First-principles data

rock-salt EuS in Fm-3m by AM05 → length of lattice vector a 5.739 Å; vs experimental value: a = 5.968 Å (fcc, 298 K)
half-Heusler titanium nickel stannide by r2SCAN+rVV10 → length of lattice vector a 5.887 Å; vs experimental value: a = 5.931 Å (half-Heusler, synchrotron powder XRD)